First-principles data

| Compound | Symmetry | Case | experimental value | Method | Result |
|---|---|---|---|---|---|
| Al2 Fe3 V1 | P-3m1, No. 164 | - | - | DFT-r2SCAN | average volume per atom 12.1 Å^3/atom |
| stannite CuZn2InSe4 | - | - | - | DFT-r2SCAN | minimum anti-site pair energy 0.21 eV |
| kanonaite (MnAlSiO5) | - | - | - | DFT-r2SCAN | G 75 GPa; modulus of elasticity in tension 190 GPa |
| Ge1 In2 N4 Zn1 | Pc, No. 7 | - | - | r2SCAN, averaged at 300 K, over all directions | ⟨m_h*⟩ 0.97 m_0 |
| Mg3Ga2Se6 | P1 | - | - | r2SCAN+rVV10 | ΔH_f -1.08 eV atom⁻¹ |
| Ag2 As1 Cu1 S4 | I-4, No. 82 | - | - | the study of doping limits (r2SCAN+rVV10, against HSE06's band edges) | upper limit of the Fermi level under n-type doping, measured down from the CBM 0.63 eV; p-type Fermi-level pinning energy above the valence-band maximum -0.17 eV |
| AlSi28C3 | I-43m | - | - | DFT-r2SCAN | calculated energy gap 0.00 eV |
| Ba2ZnP2 | Ibam | - | - | the study of doping limits (r2SCAN, against HSE06's band edges) | upper limit of the Fermi level under n-type doping, measured down from the CBM 0.113 eV; p-type Fermi-level pinning energy above the valence-band maximum -0.11 eV |
| Ba4 Se3 Si2 Te5 | P1, No. 1 | - | - | r2SCAN+rVV10 | net magnetic moment μ 0.00 μ_B/atom |
| Hf7Rh3 | P63mc | - | - | DFT-r2SCAN | theoretical density 12.83 g/cm³; formation energy with respect to competing phases 51 meV per atom; cohesive energy (E_coh) 6.66 eV atom⁻¹; density of states at the Fermi energy 0.94 per eV per atom |
| elpasolite-type (NH4)2NaGaF6 | - | - | - | DFT-HSE06 | calculated min. direct gap 8.52 eV |
| PuMnAl2 | Cmcm | - | - | DFT-r2SCAN | theoretical density 8.18 g/cm³; formation energy with respect to competing phases 30 meV per atom; cohesive energy (E_coh) 3.80 eV atom⁻¹; density of states at the Fermi energy 0.31 per eV per atom |
| Fe3 In1 Sn2 | P6/mmm, No. 191 | (10-10) face | - | DFT-r2SCAN | γ_surf 1.19 J/m² |
| Cr1 Se3 Sn1 | R-3, No. 148 | - | - | r2SCAN+rVV10 | energy per unit area required to peel a layer from the bulk 22.2 meV/Å²; exfoliation energy excluding the vdW contribution 6.64 meV/Å² |
| beta-Li2BeSiO4 | - | - | volume 8.88 Å³/atom (diffraction) | DFT-r2SCAN | average volume per atom 8.8 Å^3/atom |
| C2 Nb1 Ti1 | I41/amd, No. 141 | - | - | DFT-r2SCAN | net magnetic moment μ 0.00 μ_B/atom |